Compound	Space group	System	Functional	Remark	Result	lab value
LiBSiO4	I-4	-	GGA-PBEsol	without LO-TO splitting	highest Γ-point phonon frequency 975 cm-1	-
monoclinic Ba2BiTaO6	-	-	revPBE	-	computed bandgap 2.5 eV	Ba2BiTaO6 (R-3): band gap = 3.2 eV (film, 40 nm, optical absorption)
KLaTi2O6	Pmm2	on the lattice of KLaHf2O6	GGA-PBE	-	computed smallest direct gap 2.344 eV	-
Sr2ZrSnO6	Fm-3m	-	GGA-PBE	-	volumetric mass density 5.627 g/cc; mean distance to the closest neighbouring atom 2.237 Å; lattice parameter a 8.281 Å; average Zr-site bond length (6 nearest neighbors) 2.078 Å	-
HfZr	P-6m2	-	WC	doubtful	Fermi-surface average of v_F 3.045 10⁵ m/s	-
Ba3ZrTi2O9	P4mm	-	GGA-PBEsol	-	V/N 13 Å^3/atom	-
PbZrO3 (lead zirconium oxide)	P4mm	-2.25% biaxial strain in the (001) plane	GGA-PBE	-	(001) out-of-plane strain 4.192 %	-
AlInN2	R-3m	-	GGA-PBEsol	without LO-TO splitting	highest Γ-point phonon frequency 607 cm-1	-
MoWS2Se2	P-6m2	+1.5% biaxial strain in the (0001) plane	LDA	-	harmonic mean of the directional hole effective masses 0.643 m₀	-
K2Zn6O7	P42/mnm	-1.5% biaxial strain in the (100) plane	r²SCAN	-	unit-cell parameter c 3.276 Å; volumetric mass density 5.001 g/cc; mean distance to the closest neighbouring atom 2.034 Å; shortest O–neighbor distance in the first coordination shell 1.859 Å; longest O bond length in the first coordination shell 2.070 Å; (100) out-of-plane strain 1.900 %	-
SnW3O8	R-3	-	TPSS	-	D(E) averaged from about 0.4 eV below to about 0.4 eV above E_F 0.460 states/eV per atom	-
GeSiO4	C2221	-1% uniaxial strain along [001]	GGA-PBE	-	mean lateral strain ε_lat 0.102 %	-
Y2TaNbO8	P2	-	LAK	-	electron band mass 3.48 m₀	-
VW	Cmmm	-1% biaxial strain in the (001) plane	GGA-PBEsol	-	lattice parameter a 3.039 Å; unit-cell edge length b 4.361 Å; unit-cell parameter c 4.304 Å; volumetric mass density 13.67 g/cc; mean distance to the closest neighbouring atom 2.634 Å; shortest W–neighbor distance in the first coordination shell 2.634 Å	-
B2 CuPd	Pm-3m	-	WC	doubtful	D(E) averaged from about 0.2 eV below to about 0.2 eV above E_F 0.679 states/eV per atom	-
Ti2Nb	P-3m1	-	PET-OMat-S (machine-learned potential)	without LO-TO splitting	highest Γ-point phonon frequency 224 cm-1	-